Simulation summary

Task: estimate the HSE06 result for gallium(III) sulfide (Ga2S3) (R-3, rhombohedral).
Answer: calculated band gap 1.33 eV
In the lab, Ga2S3 (α) shows an optical gap of 3.42 eV (77 K).

Q: What does r2SCAN give for CaInAl (P-62m)?
A: The ΔHf is -0.36 eV/atom.

Q: What does PET-MAD-S 1.6+D3(BJ) (machine-learned potential) give for Cs5AuI4 (I4/mmm)?
A: The ΔHf is -1.62 eV/atom.

Q: What does HISS give for La2Rh2AlSi (P4mm)?
A: The elastic modulus C33 is 63.53 GPa, the elastic modulus C44 is 33.44 GPa, the VRH Poisson's ratio is 0.221, the longitudinal sound velocity vl (polycrystalline) is 4.359 km s⁻¹, the shear sound speed (polycrystalline) is 2.607 km s⁻¹ and the ΘD (elastic) is 306.3 K.

Task: estimate the r2SCAN result for Cs2AgBiCl6 double perovskite (Fm-3m).
Answer: V/N 31.5 Å³ per atom
In experiments on it, the volume is 31.43 Å³/atom (293 K, diffraction).

Task: estimate the LDA result for Ag5Rh (P4/mmm, tetragonal).
Answer: total magnetic moment per atom 0.05 Bohr magnetons per atom

Task: estimate the optB88-vdW result for Ag4YLa3Te8 (P1, triclinic) (remark: doubtful: it includes the strain energy of another functional's geometry).
Answer: ΔHf -0.99 eV/atom

Task: estimate the LDA result for silver zinc tin sulfide (Ag2ZnSnS4) (I-42m, tetragonal).
Answer: ΔHf -0.44 eV/atom

Task: estimate the PET-OMat-S (machine-learned potential) result for Ru2MoTi3 (Cmmm, orthorhombic).
Answer: ΔHf -0.52 eV/atom

Q: What does r2SCAN+D3(BJ)-ATM give for Rb2SeCl4IBr (I4mm, tetragonal) (under +2.25% shear between [100] and [001])?
A: The direction-averaged optical dielectric constant is 3.833 and the static refractive index n(0) averaged over directions is 1.958.

Task: estimate the LDA result for cinnabar (mercury sulfide) (P3_221, trigonal) (remark: without LO-TO splitting).
Answer: highest-frequency Γ mode without LO–TO splitting 321 cm⁻¹
In the lab, it shows a highest zone-centre phonon of 347.6 cm⁻¹ (cinnabar, powder, Raman spectroscopy).

Task: estimate the HSEsol result for Hg3La2Ca (P4/mmm, tetragonal).
Answer: wavenumber of the lowest-lying optical phonon at the Brillouin zone centre (negative if imaginary) 44.36 cm⁻¹

Q: What does PBEsol give for GeMoCSn (P-4m2, tetragonal)?
A: The wavenumber of the lowest-lying optical phonon at the Brillouin zone centre (negative if imaginary) is -26.84 cm⁻¹.

Q: What does HSE06 give for BaCuBSe3 (C2/m)?
A: The minimum distance from Ba to its nearest neighbors is 3.321 Å and the largest Ba–ligand distance in the first coordination shell is 4.172 Å.

Task: estimate the PET-OMat-S (machine-learned potential) result for CrRb2Br4 (I4/mmm, tetragonal).
Answer: wavenumber of the lowest-lying optical phonon at the Brillouin zone centre (negative if imaginary) 38.15 cm⁻¹

Q: What does r2SCAN give for PbCaTeBr2 (P2/m, monoclinic) (remark: doubtful: it includes the strain energy of another functional's geometry)?
A: The Pb2TeBr2–Ca2TeBr2 mixing energy (R-3m endmembers as reference) is -4.857 meV per atom.

Q: What does HSE12s give for Ti3Te (Pm-3m, cubic) (remark: doubtful: it includes the strain energy of another functional's geometry)?
A: The energy difference ΔE with respect to the Pm-3n phase is 1.40 meV per atom.

Q: What does PBEsol give for Ge2W (I4/mmm, tetragonal)?
A: The basal-plane resistivity scaling figure of merit (ρ0λ) is 27.64 10⁻¹⁶ Ω m² and the c-axis resistivity–mean free path product is 14.96 10⁻¹⁶ Ω m².

Q: What does rMS-RPBEl give for YAgMgCa (F-43m, cubic)?
A: The average DOS within approximately ±0.2 eV of the Fermi level is 0.796 states/eV per atom and the mean carrier speed at the Fermi energy is 4.343 10⁵ m/s.

Q: What does r2SCAN give for Rh7Ti (Fm-3m, cubic) (+1% biaxial strain parallel to (001))?
A: The volumetric mass density is 11.43 g/cm^3, the mean NN distance is 2.694 Å, the minimum distance from Rh to its nearest neighbors is 2.694 Å, the largest Rh–ligand distance in the first coordination shell is 2.720 Å and the ε⊥ (normal to the (001) plane) is -0.921 %.

Q: What does r2SCAN-L give for Ag4Se3S (Pm, monoclinic)?
A: The average DOS within approximately ±0.4 eV of the Fermi level is 0.411 states/eV per atom.

Task: estimate the r2SCAN result for Sc3ZrSn2 (P-4m2).
Answer: phonon-limited basal-plane resistivity at room temperature 74.43 μΩ·cm, phonon resistivity ρph parallel to c at room temperature 134.1 μΩ·cm, electron-phonon coupling constant λ 0.460 and conduction-electron mean free path at room temperature 3.139 nm

Q: What does HSE06 give for anatase-type ZrO2 (I41/amd) (at 8 GPa)?
A: The ΔV/V0 is -3.862 %.

Q: What does PBEsol give for Hf4CN3 (I4/mmm, tetragonal)?
A: The ΔHf is -1.71 eV/atom.

Q: What does SOGGA give for Zn2Sn3O8 (C2/m) (remark: doubtful: it includes the strain energy of another functional's geometry)?
A: The ΔHf is -1.58 eV/atom.

Task: estimate the HISS result for Na2MgSnSe4 (I-4) (at 0.5 GPa).
Answer: calculated minimum direct band gap 3.089 eV

Task: estimate the r2SCAN+rVV10 result for Mo2S2SeTe (P3m1, trigonal).
Answer: wavenumber of the lowest-lying optical phonon at the Brillouin zone centre (negative if imaginary) 24.39 cm⁻¹

Task: estimate the PET-OMat-S (machine-learned potential) result for NbZrCN (Pmma, orthorhombic).
Answer: V/N 11.8 Å³ per atom

Task: estimate the HSE06 result for Sr4Ag3AuP2Sb2 (Imm2).
Answer: calculated band gap 0.00 eV

Task: estimate the PBEsol result for TlAgSe (Pnma, orthorhombic).
Answer: V/N 23.4 Å³ per atom
Measurements on it find a volume of 25.11 Å³/atom (diffraction).

Task: estimate the WC result for InNi3Mg2 (R-3m, rhombohedral).
Answer: average DOS within approximately ±0.2 eV of the Fermi level 0.645 states/eV per atom

Q: What does r2SCAN give for SnCaSb2O8 (Cmmm, orthorhombic)?
A: The wavenumber of the lowest-lying optical phonon at the Brillouin zone centre (negative if imaginary) is 94.15 cm⁻¹.